Compound  Space group  System  Theory  Remark  Calculated bandgap energy [eV]  experiment
Ca$_6$SnSiO$_2$  P4/mmm, #123  (110)-plane biaxial strain: +1.2%  SOGGA11  -  0.3  -
MgCd$_3$S$_2$TeSe  Pm, #6  -  hybrid DFT (HSE06)  -  1.6  -
Y2ScInN4  Pmmm  -  evGW0@r2SCAN  -  1.5  -
wolfram (W)  -  -0.5% axial strain in the [110] direction  hybrid DFT (HSE06)  -  0.0  unstrained W (Im-3m): band gap = 0 eV (a metal, no gap)
Ti$_3$VC$_3$N  R3m, #160  -  DFT (PBEsol)  -  0.0  -
L12 FePd3  Pm-3m  -  DFT (r2SCAN)  -  0.0  band gap = 0 eV (a metal, no gap)
Pd2CdIn5  Amm2  at 1 GPa  DFT (PBEsol)  -  0.0  -
Si$_4$GeSn$_3$  P3m1, #156  (0001)-plane biaxial strain: -1.6%  r2SCAN+D3(BJ)  doubtful: the gap is so narrow that the bands may be crossed or inverted  0.1  -
wurtzite-stannite Cu$_2$HgGeS$_4$  -  -  hybrid DFT (HSE06)  -  1.3  band gap = 1.6 eV (high-temperature orthorhombic)
Hg$_3$Zn$_2$STe$_4$  R3m, #160  -  HISS  -  0.6  -
CuAg$_3$Hg$_2$Si$_2$S$_8$  P1, #1  at a pressure of 0.5 GPa  M06-HF  -  7.0  -
Ge$_2$SiN$_4$  I$\bar{4}$2d, #122  +1% axial strain in the [001] direction  DFT (r2SCAN)  -  3.1  -
LiBaTeF  P4/nmm, #129  -  hybrid DFT (HSE06)  -  3.4  -
In$_4$Al$_2$NAs$_5$  P3m1, #156  (0001)-plane biaxial strain: -3%  hybrid DFT (HSE06)  -  0.0  -
copper aluminum gallium telluride Cu$_4$AlGa$_3$Te$_8$  P1, #1  -  hybrid DFT (HSE06)  -  1.1  CuAl0.25Ga0.75Te2 (alloy, I-42d): band gap = 1.34 eV (nanostructure)
boron monophosphide (BP)  P6$_3$/mmc, #194  (0001)-plane biaxial strain: -1.5%  B1WC  -  1.3  unstrained BP (adamantine, F-43m): band gap = 2.0 eV (300 K)
SrPtGe  P213  -  r2SCAN+rVV10  -  0.0  -
intermetallic V$_2$NbIr$_3$  P4/mmm, #123  -  HSEsol  -  0.0  -
CoNi2Sn  P4/mmm  on the lattice of RhNi2Sn  DFT (r2SCAN)  -  0.0  -
ruthenium aluminum silicide Ru$_{12}$AlSi$_3$  P4/mmm, #123  -  HSE12  -  0.0  -
magnesium mercury zinc sulfide Mg$_3$HgZnS$_5$  R3m, #160  +1.5% (11$\bar{2}$0) biaxial strain, out-of-plane dimension fixed  DFT (PBEsol)  -  1.1  -
Zr3Mo13  Amm2  on the lattice of V3Mo13  hybrid DFT (HSE06)  -  0.0  -
mercury(II) selenide (HgSe)  R3m, #160  at the lattice parameters of CdSe  N12  -  0.0  unstrained HgSe (F-43m): band gap = 0.0 eV (zero-gap material)
CsAsCl6  R-3m  -  DFT (PBEsol)  -  0.8  -
Mo3Sb  Pm-3n  +2% biaxial strain in the (001) plane  SCAN  -  0.0  -
trichromium dicarbide (Cr$_3$C$_2$)  P4/mbm, #127  (110)-plane biaxial strain: +0.5%  DFT (PBEsol)  -  0.0  unstrained Cr3C2 (Pnma): band gap = 0 eV (metallic, no gap)
Ti$_2$SiMoC$_4$  C2/m, #12  -  rev-vdW-DF2  -  0.0  -
ferroelectric perovskite cadmium metatitanate  Pna2$_1$, #33  (010)-plane biaxial strain: -1.5%  DFT (PBEsol)  -  2.3  unstrained CdTiO3 (phase not stated): band gap = 2.8 eV
Al$_6$S$_2$OSe$_6$  Imm2, #44  -  hybrid DFT (HSE06)  -  3.8  -
hexagonal cadmium(II) selenide  -  +4.5% shear deformation between [0001] and [11$\bar{2}$0]  EV93  -  1.2  unstrained CdSe (hexagonal, P63mc): band gap = 1.8 eV
SnGeSTe  Pm, #6  +1.5% axial strain in the [010] direction  TPSS  -  0.5  -
intermetallic MnAu$_3$Ga  P2$_1$/m, #11  alternating spin-up and spin-down (010) planes  TASK  -  0.0  -